How well do first-principles methods describe GdCo3B2 (P6/mmm)?

Net moment: calculated: LDA (VWN) 1.157 μB/atom; PBEsol 1.157 μB/atom; LDA+U 1.168 μB/atom; HISS 1.371 μB/atom; PBE 1.155 μB/atom; PBEsol+SOC 1.15 μB/atom; HSE06 1.357 μB/atom; BEEF-vdW 1.16 μB/atom; WC 1.156 μB/atom; AM05 1.158 μB/atom; r2SCAN 1.167 μB/atom | measured: 1.08 μB (saturation moment per atom)
Lattice constant c: calculated: PBEsol 2.965 Å; LDA 2.93 Å | measured: 3.02 Å (X-ray diffraction)
Lattice constant a: calculated: PBEsol 4.973 Å; LDA 4.931 Å | measured: 5.059 Å (diffraction); 5.056 Å (298 K)
Volume: calculated: LDA+U 10.39 Å³/atom; HSE06 10.79 Å³/atom; MACE-MPA-0 (machine-learned potential) 10.93 Å³/atom; BEEF-vdW 11.07 Å³/atom; r2SCAN 10.83 Å³/atom; SevenNet-l3i5 (machine-learned potential) 11.03 Å³/atom; PET-OMat-S (machine-learned potential) 10.96 Å³/atom; HISS 10.79 Å³/atom; PBE 10.98 Å³/atom; PBEsol 10.59 Å³/atom | measured: 11.15 Å³/atom (diffraction); 11.29 Å³/atom (diffraction)